- Sc2AsSb (P4/mmm): MACE-MPA-0 (machine-learned potential) volume 23.3 Å³/atom
- TaCo2 (Cmcm): PET-OMat-S (machine-learned potential) volume 12.8 Å³/atom [expt.: TaCo2 (Fd-3m): volume = 12.59 Å³/atom (diffraction)]